Simulation summary

Task: estimate the PBEsol result for Ti$_{2}$Y (No. 166).
Answer: bulk resistivity × MFP, basal plane 9.620 10⁻¹⁶ Ω m², ρ$_{0λ}$ along c 17.17 10⁻¹⁶ Ω m², Hill-averaged Poisson ratio 0.332, v$_{L}$ (polycrystal) 4.766 km s⁻¹, polycrystalline shear wave velocity 2.391 km s⁻¹ and elastic-constant Debye temperature T$_{D}$ 290.8 K

Q: What does PBEsol give for ordered Ga$_{0.4}$Al$_{0.6}$As$_{0.8}$P$_{0.2}$ (No. 160) (remark: doubtful)?
A: The electron band mass is 0.34 m_e.

Task: estimate the HISS result for tetragonal yttrium disilicide (+3% uniaxial strain along [100], other dimensions held).
Answer: calculated E$_{gap}$ 0.00 eV
When unstrained YSi2 (phase not stated) is measured, the band gap is 0 eV (metallic, no gap).

Q: What does PBEsol give for ordered Zn$_{0.5}$Hg$_{0.5}$InF$_{5}$ (No. 2)?
A: The electron band mass is 0.46 m_e.

Task: estimate the mBEEF result for H$_{6}$IrKSr (No. 216).
Answer: cell volume per atom 13.3 A^3/atom

Task: estimate the HSE06 result for GaIn4AsN4 (Cm).
Answer: formation energy 0.04 eV atom⁻¹

Task: estimate the r2SCAN result for Mg$_{7}$Se$_{2}$Te$_{5}$ (No. 160).
Answer: cell volume per atom 31.5 A^3/atom

Q: What does LDA give for AsSeZr (No. 71)?
A: The lowest optical-branch frequency at the BZ center (negative for an imaginary mode) is 109.1 1/cm.

Task: estimate the PET-OMAD-S (machine-learned potential) result for SnP2 (Pa-3).
Answer: Voigt–Reuss–Hill shear modulus 42.44 GPa, modulus of elasticity (Hill average) 107.2 GPa, elastic stiffness coefficient c$_{11}$ 135.9 GPa, elastic stiffness coefficient c$_{12}$ 44.91 GPa, elastic stiffness coefficient c$_{44}$ 40.52 GPa and ω$_{max}$(Γ) of the simulation cell 472.4 1/cm

Task: estimate the PBEsol+D3 result for CdMg4S4Se (I-4m2) (-3% biaxial strain in the (110) plane).
Answer: cell volume per atom 23.0 A^3/atom

Q: What does PBEsol give for AlLa$_{2}$NSr (No. 123)?
A: The calculated E$_{gap}$ is 0.00 eV.

Task: estimate the r2SCAN result for Al3 Mo1 Rh1 Ru3 (No. 38).
Answer: crystallographic density D$_{x}$ 8.858 g/cm3, avg. NN distance r$_{NN}$ 2.585 Å, cell parameter a 4.266 Å, lattice parameter b 8.496 Å, c-axis length 6.030 Å and Mo-site bond length averaged over the 14 nearest neighbours 2.785 Å

Task: estimate the HSE06 result for Ir5Pt (Cmmm).
Answer: cell volume per atom 14.2 A^3/atom

Q: What does SevenNet-0 (machine-learned potential) give for As$_{2}$CrTa (No. 164) (remark: doubtful: it relaxed to a cell whose proportions differ from the given one's by over 8%)?
A: The elastic stiffness coefficient c$_{44}$ is 96.80 GPa, the ω$_{max}$(Γ) of the simulation cell is 233.1 1/cm, the Hill-averaged Poisson ratio is 0.342, the v$_{L}$ (polycrystal) is 3.998 km s⁻¹, the polycrystalline shear wave velocity is 1.958 km s⁻¹ and the elastic-constant Debye temperature T$_{D}$ is 253.6 K.

Task: estimate the LDA result for CuPd$_{2}$Sn (No. 139) (-4.5% biaxial strain in the (010) plane, other dimensions held).
Answer: density of electronic states g(E) within roughly 0.2 eV on either side of the Fermi level 0.363 states/eV per atom and avg. Fermi velocity v$_{F}$ 8.253 10⁵ m/s

Q: What does PBEsol give for Cu$_{3}$Mo (No. 25)?
A: The density of electronic states g(E) within roughly 0.2 eV on either side of the Fermi level is 0.623 states/eV per atom, the avg. Fermi velocity v$_{F}$ is 3.053 10⁵ m/s, the isotropically averaged Drude plasma energy is 4.714 eV and the product of resistivity and electron mean free path, averaged over directions is 11.29 10⁻¹⁶ Ω m².

Q: What does PBEsol give for PdAgO2 (Pmmm) (+1% biaxial strain in the (001) plane)?
A: The density of electronic states g(E) within roughly 0.2 eV on either side of the Fermi level is 0.402 states/eV per atom, the avg. Fermi velocity v$_{F}$ is 3.404 10⁵ m/s, the E$_{strain}$ is 1.183 meV per atom and the average in-plane stress (σ$_{xx}$ + σ$_{yy}$)/2 (tensile > 0) is 1.467 GPa.

Task: estimate the PET-OMAD-S (machine-learned potential) result for As$_{2}$InP$_{2}$Tl$_{3}$ (No. 5).
Answer: Voigt–Reuss–Hill shear modulus 25.65 GPa, modulus of elasticity (Hill average) 65.91 GPa, Hill-averaged Poisson ratio 0.285, v$_{L}$ (polycrystal) 3.512 km s⁻¹, polycrystalline shear wave velocity 1.926 km s⁻¹ and elastic-constant Debye temperature T$_{D}$ 210.0 K

Task: estimate the PBEsol result for PtPdSn (C2/m) (remark: without LO-TO splitting).
Answer: top zone-centre optical mode 175 1/cm

Q: What does RPA@r²SCAN give for ReV$_{3}$ (No. 123)?
A: The formation energy is -0.24 eV atom⁻¹.

Q: What does HSE06 give for ordered Mg$_{0.5}$Cd$_{0.25}$Zn$_{0.25}$S (No. 160)?
A: The calculated E$_{gap}$ is 2.06 eV.

Q: What does r2SCAN give for ordered Cs$_{0.25}$Rb$_{0.5}$K$_{0.25}$H (No. 65)?
A: The cell volume per atom is 27.2 A^3/atom.

Q: What does r2SCAN give for Hg$_{2}$MgPbS$_{4}$ (No. 8)?
A: The cell volume per atom is 26.9 A^3/atom.

Task: estimate the PBEsol result for AlMoNiTi (No. 216).
Answer: B$_{0}$ 175 GPa

Task: estimate the GFN1-xTB (tight binding) result for titanium (No. 191) (+1.2% uniaxial strain along [1-100]).
Answer: cell volume per atom 18.3 A^3/atom
As measured, unstrained Ti (P63/mmc) has a volume of 17.66 Å³/atom (diffraction).

Q: What does PBEsol give for Al$_{6}$HfZn$_{3}$Zr$_{2}$ (No. 12)?
A: The cell volume per atom is 16.4 A^3/atom.

Task: estimate the LAK result for Au2AgIn2Sn (P-4m2).
Answer: density of electronic states g(E) within roughly 0.2 eV on either side of the Fermi level 0.346 states/eV per atom

Q: What does r²SCAN+D3(BJ) give for InLa$_{2}$Si (No. 123)?
A: The cell volume per atom is 27.4 A^3/atom.

Task: estimate the r2SCAN result for ordered K$_{0.5}$Rb$_{0.5}$AlSe$_{2}$ (No. 6) (on the lattice of KRbAl2S4).
Answer: lowest optical-branch frequency at the BZ center (negative for an imaginary mode) 36.22 1/cm, average electronic part of the relative permittivity 3.676 and long-wavelength refractive index n$_{∞}$ averaged over polarisation directions 1.917

Q: What does PBEsol give for Ca5Se4Te (I4/m) (-2% biaxial strain in the (001) plane) (remark: without LO-TO splitting)?
A: The top zone-centre optical mode is 232 1/cm.

Task: estimate the LDA result for PPdSc (No. 216).
Answer: hole eff. mass (directional harmonic avg.) 0.258 m_e, Voigt–Reuss–Hill shear modulus 46.85 GPa, modulus of elasticity (Hill average) 126.5 GPa, elastic stiffness coefficient c$_{11}$ 177.2 GPa and elastic stiffness coefficient c$_{12}$ 122.3 GPa

Task: estimate the r2SCAN result for ordered Al$_{0.25}$Ga$_{0.75}$Sb$_{0.25}$As$_{0.75}$ (No. 6).
Answer: lowest optical-branch frequency at the BZ center (negative for an imaginary mode) 49.34 1/cm